niobium (space group Fd3̄m) / AM05 / theoretical energy band gap 0.00 eV; vs observed: Nb (Im-3m): band gap = 0 eV (a metal, no gap)
Ga₂AlN₂P (space group Imm2), +2.4% equibiaxial strain in (001) / DFT (PBEsol) / cell parameter a 3.466 Å / b lattice parameter 10.39 Å / unit-cell edge length c 4.653 Å / crystal density 4.470 g/cc / average nearest-neighbor distance ⟨dNN⟩ 2.003 Å / shortest center-to-vertex distance in the P coordination polyhedron 2.296 Å
Rb₂AuH₅ (space group I4mm) / SevenNet-0+D3(BJ) (machine-learned potential) (remark: doubtful: it relaxed to a cell whose proportions differ from the given one's by over 8%) / ΔHf -0.20 eV atom⁻¹
V₂Pt₃ (space group I4/mmm) / DFT (PBEsol) / bulk modulus K 268 GPa
lithium aluminate (space group I4̄2d), same cell size and shape as LiGaO₂ / r2SCAN+D3(BJ) / low-frequency dielectric constant 6.2
ordered Ge₀.₂₅Si₀.₇₅ (space group P2/m), -1% equibiaxial strain in (010) / DFT (PBEsol) (remark: without LO-TO splitting) / highest-frequency Γ mode without LO–TO splitting 503 cm⁻¹; vs observed: Ge0.25Si0.75 (diamond-type random alloy, Fd-3m): highest zone-centre phonon = 502 cm⁻¹ (film, 300 K, Raman scattering)
cobalt distannide (space group Fm3̄m), +1% equibiaxial strain in (001) / DFT (PBEsol) / average volume per atom 19.3 Å^3/atom; vs observed: unstrained CoSn2 (I4/mcm): volume = 18.42 Å³/atom (diffraction)
Ba₂SbZnN (space group P4/mmm) / HISS+SOC / softest optical mode frequency at q = 0 (negative if unstable) -175.2 cm⁻¹
ordered Mg₀.₇₅Hg₀.₂₅S₀.₅Se₀.₅ (space group R3m) / SevenNet-0 (machine-learned potential) / softest optical mode frequency at q = 0 (negative if unstable) 30.61 cm⁻¹
Re₅Ga (space group Cmmm) / DFT (PBEsol) / crystal density 19.08 g/cc / average nearest-neighbor distance ⟨dNN⟩ 2.672 Å / cell parameter a 3.943 Å / b lattice parameter 11.18 Å / unit-cell edge length c 3.952 Å / mean radius of the first coordination shell around the rhenium site 2.826 Å
Pt₃Ag₂Cu (space group P3̄m1), uniaxial strain ∥ [112̄0]: +1% / DFT (PBEsol) / softest optical mode frequency at q = 0 (negative if unstable) 34.61 cm⁻¹
Ti₂Rh₂Co₃Ni (space group Fmmm), uniaxial strain ∥ [001]: -1.2% / HISS / average volume per atom 11.9 Å^3/atom
ordered Cd₀.₅Hg₀.₅Se₀.₅Te₀.₅ (space group R3m), +2% equibiaxial strain in (0001) / SevenNet-l3i5+D3(BJ) (machine-learned potential) / strain energy 5.517 meV atom⁻¹ / half-trace of the in-plane stress tensor (compression negative) 1.373 GPa
ZrSSe (space group P3m1) / rVV10 (remark: without LO-TO splitting) / highest-frequency Γ mode without LO–TO splitting 316 cm⁻¹
ZnNi2Sb (space group Fm-3m) / DFT (PBEsol) / ΔHf -0.14 eV atom⁻¹
H₂As₂ZrO₆ (space group P3̄m1) / r2SCAN+D3(BJ) / harmonic mean of the directional hole effective masses 1.976 m_e
TaTiSiC₃ (space group P3m1) / HSE06 hybrid DFT / softest optical mode frequency at q = 0 (negative if unstable) 107.8 cm⁻¹
orthorhombic nickel monosilicide (space group Pnma), +1.5% equibiaxial strain in (001) / HSE12s (remark: doubtful: it relaxed to a cell whose proportions differ from the given one's by over 8%) / density of electronic states g(E) within roughly 0.2 eV on either side of the Fermi level 0.198 states/eV per atom / strain energy 5.364 meV atom⁻¹ / half-trace of the in-plane stress tensor (compression negative) 4.721 GPa
silver hexafluorophosphate (space group Fm3̄m) / TPSSh / theoretical energy band gap 4.46 eV
ordered Hf₀.₈Zr₀.₂S₁.₂Se₀.₈ (space group P3m1) / HSEsol / theoretical direct band gap 1.969 eV
Ba2Ir2RhAuB4 (space group C222) / HSE06 hybrid DFT / softest optical mode frequency at q = 0 (negative if unstable) 71.47 cm⁻¹
CsGeSbBr₆ (space group P312) / HSE06 hybrid DFT / theoretical direct band gap 3.523 eV
AlBN2 (space group Pmn21), +1% biaxial strain in the (100) plane / DD-RSH-CAM / theoretical energy band gap 6.31 eV
RbBe4As3 (space group P4/mmm) / HSE06 hybrid DFT / theoretical direct band gap 1.504 eV
Sc₆YInO₁₂ (space group R3̄) / MACE-MPA-0 (machine-learned potential) / ΔHf -3.39 eV atom⁻¹
AuSn (space group R-3m) / r2SCAN meta-GGA / crystal density 11.42 g/cc / average nearest-neighbor distance ⟨dNN⟩ 2.853 Å / cell parameter a 3.848 Å / unit-cell edge length c 10.74 Å; vs observed: AuSn (NiAs type, P63/mmc): density = 11.6 g/cm³
Au₂AgAl (space group P4/mmm) / r2SCAN meta-GGA / ρ × λ parallel to the c axis 12.88 10⁻¹⁶ Ω m²
BaS2 (space group Immm) / DFT (PBEsol) / ΔHf -1.44 eV atom⁻¹
KBaBi (space group F4̄3m) / PET-OMat-S+D3(BJ) (machine-learned potential) / ΔHf -0.65 eV atom⁻¹
fluorite-type LaH2 (space group Fm-3m), +3% biaxial strain in the (110) plane, other dimensions held / r2SCAN+D4 / density of electronic states g(E) within roughly 0.2 eV on either side of the Fermi level 0.317 states/eV per atom / mean Fermi speed 5.176 10⁵ m/s / direction-averaged ωp 3.851 eV / orientation-averaged ρλ product 17.91 10⁻¹⁶ Ω m² / strain energy 12.78 meV atom⁻¹ / half-trace of the in-plane stress tensor (compression negative) 4.295 GPa; vs observed: LaH2 (Fm-3m): plasma energy = 3.88 eV (film, ellipsometry)
AlB2-type yttrium diboride (space group P6/mmm) / DFT (PBEsol) / electrical resistivity at 300 K 12.7 μΩ cm; vs observed: resistivity = 39 μΩ cm (300 K)
ordered Cd₀.₆Hg₀.₄S₀.₄Te₀.₆ (space group Imm2) / Stillinger-Weber (force field) / average volume per atom 30.0 Å^3/atom